Simulation summary

rhombohedral O6SiSnZn2 [R3, no. 146], (0001) in-plane biaxial strain of +1.2% by mBJ → electron band mass 0.36 mₑ
tetragonal O4TiV [P-42_1m, no. 113], ε_[001] = -2%, uniaxial by WC → calculated band gap 0.00 eV
Cr2S3 [R-3], on the lattice of Cr2Se3 by PBE → average nearest-neighbor distance ⟨d_NN⟩ 2.455 Å, average S-site bond length (4 nearest neighbors) 2.498 Å
orthorhombic Cd2S3Sr [Cmmm, no. 65] by WC → volume per atom 25.3 Å³ per atom
orthorhombic BaO3Ti [C222_1, no. 20] by rigid-ion Morse (force field) (remark: doubtful) → volume per atom 13.3 Å³ per atom [experimental value: BaO3Ti (R3m): volume = 12.84 Å³/atom (diffraction)]
tetragonal CGe2O2 [I-4m2, no. 119] by PBE+D3 → lowest Γ-point phonon frequency excluding acoustic modes (imaginary reported as negative) 168.1 cm⁻¹
YSc2Ga2N5 [R-3m] by RPBE → harmonic average of the effective mass of holes over crystal directions 0.641 mₑ
orthorhombic AuCuSn2 [Pnnm, no. 58] by RPBE → E_form -0.10 eV/atom
monoclinic BiSbSeTe2 [C2/m, no. 12] by r2SCAN+D3(BJ) → electron band mass 0.10 mₑ
trigonal AlAs2Ga2P [P3m1, no. 156] by PET-OMat-S (machine-learned potential) → Voigt–Reuss–Hill shear modulus 41.07 GPa, Hill Young's modulus E_H 102.1 GPa, stiffness matrix element C11 127.5 GPa, stiffness matrix element C12 39.22 GPa, stiffness matrix element C13 31.41 GPa, stiffness matrix element C33 137.8 GPa
rhombohedral LiNbO3 [R3c, no. 161], ε_[11-20] = -0.5%, uniaxial by r2SCAN → calculated band gap 3.99 eV [experimental value: unstrained LiNbO3 (R3c): optical gap = 3.8 eV (single crystal, approximate, absorption edge at 330 nm)]
1T-TiSe2 [P-3m1] by LDA → volume per atom 19.7 Å³ per atom [experimental value: volume = 21.80 Å³/atom (diffraction)]